Computed values

the Ag3Al (3-1-21) surface [R3] was studied in DFT-r2SCAN, where its γ_surf equals 1.19 J/m^2.
Sc5Ti3N8 [R-3m] was studied in DFT-r2SCAN, where its lowest principal value of ρ_e-ph at 300 K from r2SCAN with any correction for spin-orbit interaction equals 15.57 uOhm cm.
Tc3P [I-42m] was studied in Meep, on r2SCAN, where its extinction ratio of the wire-grid polariser at a wavelength of 365 nm equals 37.5 dB and its TM transmittance of the wire-grid polarizer at 365 nm equals 66 %.
Within derived from AMSET without the carriers' screening of phonons (r2SCAN's bands fitted to HSE06's, with spin-orbit coupling), and from the phonons' Boltzmann equation (r2SCAN+rVV10), CuHg2AlTe4 [Pmn21] is found to have a peak p-type ZT at 300 K with the calculated lattice thermal conductivity of 0.14.
HgIn2S4 [Fd-3m] was studied in DFT-r2SCAN, where its κ_L along a at 300 K (BTE, r2SCAN) equals 1.59 W/mK, its κ_L along b at 300 K (r2SCAN, phonon BTE) equals 1.59 W/mK, its phonon thermal conductivity along the c axis at 300 K from r2SCAN Boltzmann transport calculations equals 1.59 W/mK, its thermal-conductivity-weighted median phonon mean free path at 300 K from r2SCAN BTE calculations equals 10.8 nm, its mean κ_lat at 300 K with no phonon–isotope scattering (r2SCAN phonon BTE) equals 1.59 W/mK and its proportion of heat-carrying phonon scattering due to four-phonon interactions in an r2SCAN BTE calculation at 300 K equals 14.2 %.
Experiment gives MoTe2 (P63/mmc) a size of the birefringence of 1.54 (roughly, negative, for light of 1,550 nm, by spectroscopic ellipsometry, on exfoliated multilayer flakes) and a refractive index of 4.9 (2H, single crystal, in the basal plane, 77 K, long-wavelength limit, n-type). 2H-molybdenum(IV) telluride was studied in r2SCAN with independent particles and HSE06's gap, at long wavelengths, where its long-wavelength birefringence in the independent-particle approximation equals 0.710 and its zero-frequency IPA refractive index n(0) equals 3.92.
Within DFT-PBEsol, the (131) surface of YGe3 [Cmcm] is found to have a work function Φ of 3.88 eV.
BiScO3 (bismuth scandium oxide) [C2/c] was studied in r2SCAN, harmonic, where its r2SCAN-calculated lowest optical vibrational frequency at Γ (minus sign for imaginary modes) equals 49 cm⁻¹, its highest zone-centre mode frequency from r²SCAN, neglecting LO–TO splitting equals 662 cm⁻¹, its min. cell-doubling phonon freq. (r2SCAN, imaginary as negative) equals 38 cm⁻¹, its largest imaginary phonon frequency (r2SCAN, given as negative, 0 if none) equals 0 cm⁻¹, its ω_max (r2SCAN) equals 662 cm⁻¹ and its r²SCAN mean phonon frequency equals 307 cm⁻¹.
Within DFT-r2SCAN, Tb4C2N [R-3m] (remark: 4f moments left out) is found to have a total magnetic moment per atom of 0.00 μ_B/atom.
ScIn2Se4 [R-3m] was studied in DFT-r2SCAN, where its lowest principal value of ρ_e-ph at 300 K from r2SCAN with any correction for spin-orbit interaction equals 289.63 uOhm cm.
In4AsP3 [Amm2] was studied in B3LYP, where its average volume per atom equals 27.5 Å^3/atom.
Experimentally, PtGeSe (Pca21) has a volume of 18.24 Å³/atom (diffraction). Within DFT-r2SCAN, PtGeSe [Pca21] is found to have an average volume per atom of 18.6 Å^3/atom.
Within AMSET without the carriers' screening of phonons (r2SCAN's bands fitted to HSE06's, with spin-orbit coupling), MgSb2Te4 [R-3m] is found to have an AMSET hole drift mobility at T = 600 K of 104 cm²/(V s), an AMSET power factor S²σ at optimal hole doping at 600 K of 4.0 μW/(cm K²), a p-type Seebeck coefficient S (10¹⁹ cm⁻³, 600 K, AMSET) of 172 μV K⁻¹, a ZT_max (p-type, T = 600 K, κ_ph assumed) of 0.20, a second-best-axis μ_p at 600 K computed with AMSET of 130 cm²/(V s) and a hole POP scattering rate at 600 K (undoped crystal) of 74.9 per ps.
Within ensemble Monte Carlo (on r2SCAN's valleys corrected by HSE06, with an input set by hand), InSiTe [R-3m] (bands: hse06, direction: fastest, kelvin: 300, field: 20, length: 50, height: 0.3) (remark: with an input chosen by hand) is found to have a peak drift velocity v_p of electrons of 0.90 10⁷ cm/s, an electric field to reach 90% of the maximum electron drift velocity of 27 kV/cm, a relative decrease in electron velocity between the peak-velocity field and twice that field of 14 %, an electron drift velocity at 20 kV/cm of 0.706 10⁷ cm/s, an average electron energy at 20 kV/cm of 0.065 eV and an electron ⟨v⟩ over the first 50 nm travelled at F = 20 kV/cm of 0.68 10⁷ cm/s.
Within r2SCAN+rVV10, L12 Fe3Ge is found to have a density of 8.20 g/cc, an energy above the convex hull of competing phases of -21 meV per atom, a cohesive energy E_c of 4.80 eV/atom and a N(E_F) of 0.35 per eV per atom.
Within DFT-r2SCAN, the TiGaAl2 (1 1 2) surface [I4/mmm] is found to have a γ_surf of 1.56 J/m^2.